First-principles data

| formula | space group | case | functional | remark | result | experiment |
|---|---|---|---|---|---|---|
| Ni2AgSn | Fm-3m | +3.6% biaxial strain in the (110) plane | PET-OMat-S (machine-learned potential) | - | strain energy E$_{s}$ 20.64 meV atom⁻¹; mean in-plane stress (negative in compression) 5.665 GPa | - |
| cubic PbCsCl$_{3}$ | - | +1.6% equibiaxial strain in (001), other strain components zero | WC | - | computed electronic band gap 2.0 eV | - |
| alpha-As | - | - | DFT (LDA) | - | mean atomic volume 21 Å3/atom | volume 21.52 Å³/atom (299 K, diffraction) |
| CuRh2P2I2 | F-43m | - | DFT-PBE | - | a-axis length 10.81 Å; theoretical density 6.150 g cm⁻³; average nearest-neighbor distance 2.411 Å | - |
| ZnScInO$_{4}$ | R3m | - | DFT (LDA) | without LO-TO splitting | highest-frequency Γ mode without LO–TO splitting 643 cm⁻¹ | - |
| Li8PbO6 | R-3 | - | SevenNet-0 (machine-learned potential) | - | mean atomic volume 10 Å3/atom | volume 9.24 Å³/atom (diffraction) |
| stishovite (SiO2) | P42/mnm | at 8 GPa | PBE+D3(BJ) | - | mean atomic volume 8 Å3/atom | SiO2 (P42/mnm) at ambient pressure: volume 7.75 Å³/atom (diffraction) |
| La$_{2}$SSe$_{2}$ | P$\bar{6}$m2 | -1.5% equibiaxial strain in (10$\bar{1}$0), other strain components zero | GW (G0W0 from PBE) | - | computed minimum direct energy gap 2.438 eV | - |
| MoTaS$_{3}$Se | P3m1 | -2% [1$\bar{1}$00] uniaxial strain | DFT (LDA) | - | mean atomic volume 18 Å3/atom | - |
| Sc$_{4}$ZnMgO$_{8}$ | F$\bar{4}$3m | - | rigid-ion Morse (force field) | - | modulus of rigidity (Hill average) 72.80 GPa; E$_{Hill}$ 190.1 GPa; single-crystal elastic constant C11 241.8 GPa; single-crystal elastic constant C12 123.5 GPa; single-crystal elastic constant C44 83.64 GPa | - |
| NiRuSi$_{4}$ | R$\bar{3}$m | - | DFT-PBE | - | heat of formation -0.3 eV per atom | - |
| GaInAu$_{2}$O$_{4}$ | C2/m | -3% [001] uniaxial strain | PET-MAD-S 1.6 (machine-learned potential) | - | mean atomic volume 13 Å3/atom | - |
| SnNb$_{3}$ | Pm$\bar{3}$m | under +3.6% shear between [001] and [110] | DFT-PBE | - | density of states within about 0.2 eV of the Fermi energy 1.028 states/eV per atom; strain energy E$_{s}$ 5.305 meV atom⁻¹; shear stress τ 2.518 GPa | - |
| WMoSe$_{4}$ | - | isolated sheet | DFT-r2SCAN | - | ionisation energy 5.4 eV | - |
| CsCl-type AgSc | - | - | PBE+D2 | - | mean atomic volume 20 Å3/atom | volume 19.86 Å³/atom (diffraction) |
| Cd$_{3}$ZnS$_{4}$ | Cm | +3% [001] uniaxial strain | DFT-PBEsol | - | longest S–neighbour distance in the first coordination sphere 2.566 Å; average transverse strain -1.044 % | - |
| ScN | Fm$\bar{3}$m | lattice parameters set to InN values | DFT-HSE06 | - | computed electronic band gap 1.1 eV | unstrained ScN (rock salt, Fm-3m): band gap 1.2 eV (ARPES) |
| In2AlGaO6 | Cm | +4.5% biaxial strain in the (100) plane | DFT-PBEsol | - | computed electronic band gap 1.5 eV | - |
| wurtzite CdTe | - | - | Stillinger-Weber (force field) | - | mean atomic volume 34 Å3/atom | CdTe (F-43m): volume 34.01 Å³/atom (diffraction) |
| GeScSbTe4 | R3m | -0.8% biaxial strain in the (0001) plane | DFT (LDA) | doubtful | density of states within about 0.2 eV of the Fermi energy 0.102 states/eV per atom | - |
| rock-salt GeSe | Fm-3m | +3% biaxial strain in the (001) plane | DFT-PBEsol | - | mean atomic volume 23 Å3/atom | unstrained GeSe (Pnma): volume 22.91 Å³/atom (diffraction) |
| rhombohedral BiFeO3 | R3c | at 20 GPa | DFT-PBE | - | hole eff. mass (directional harmonic avg.) 2.873 m_e; largest local spin magnetic moment μ$_{spin}$ 3.496 Bohr magnetons | BiFeO3 (R3c) at ambient pressure: ordered moment 3.8 μB (for Fe, approximate) |
| Cu$_{10}$LaSr | P6/mmm | - | SevenNet-0 (machine-learned potential) | - | single-crystal elastic constant C44 33.74 GPa | - |
| GeSc$_{2}$TiO$_{6}$ | R3 | biaxially strained by +2% in the (0001) plane | HSEsol | - | computed electronic band gap 2.7 eV | - |